Within DFT-r2SCAN, stannite Cu2ZnGeS4 (remark: no self-trapped carrier was found) is found to have a self-trapped hole (STH) binding energy of 0.00 eV.

Within DFT-r2SCAN, the (001) Hf3Ni4Ge4 surface (Immm) (slab: large) is found to have a r2SCAN-calculated adsorption energy E_ads for CO of -2.63 eV.

Within DFT-r2SCAN, La31Pb (Pm-3m) is found to have a magnetic moment of 0.0 μB per atom.

As measured, Ag2GeS3 (Cmc21) has a band gap of 1.98 eV (optical absorption edge). Ag2GeS3 (Cmc21) was studied in DD-r²SCANH with spin-orbit coupling, where its theoretical bandgap equals 1.8 eV.

CsSbO2 (C2/c) was studied in DFT-r2SCAN, where its volume per atom equals 24 Å3/atom.

Within DFT-r2SCAN, Pr2Rh3Si (R-3m) is found to have a ρ of 9.33 g/cm³, an energy relative to competing phases of 58 meV/atom and an electronic DOS g(E_F) of 0.50 per eV per atom.

In experiments on CoSi3P3 (P21), the band gap is 1.46 eV (powder, diffuse reflectance). Within DFT-HSE06, CoSi3P3 (P21) is found to have a theoretical bandgap of 1.9 eV.

The (112) surface of Y3Pd4Ga7 (C2/m) was studied in r²SCAN+rVV10, where its E_surf equals 1.3 J/m2.

Experimentally, Sr2GeSe4 (Ama2) has a volume of 28.70 Å³/atom (diffraction). gamma-Sr2GeSe4 was studied in r²SCAN+rVV10, where its volume per atom equals 29 Å3/atom.

the (101) Ag2InGaSe4 surface (I-4) was studied in DFT-r2SCAN, where its E_surf equals 0.3 J/m2.

The (131) surface of Ba5SrO6 (C2/m) was studied in DFT-r2SCAN, where its IP equals 3.2 eV.

the (1-11) Pd4Ge surface (P-1) was studied in RPBE, where its work function φ equals 4.7 eV.

Within DFT-r2SCAN, YZr3N4 (R-3m) is found to have an E_f of -1.9 eV atom⁻¹.

Within DFT-r2SCAN, the neutral Cu vacancy in BaLaCuSe3 (Pnma) (copper chemical potential at its upper limit) is found to have a ΔE_f of 0.9 eV.

Within r²SCAN+rVV10, La2Te2S (Pnma) is found to have a bulk elastic modulus of 59 GPa.

Within r²SCAN+rVV10, ZrNI (R-3m) is found to have a bulk elastic modulus of 51 GPa.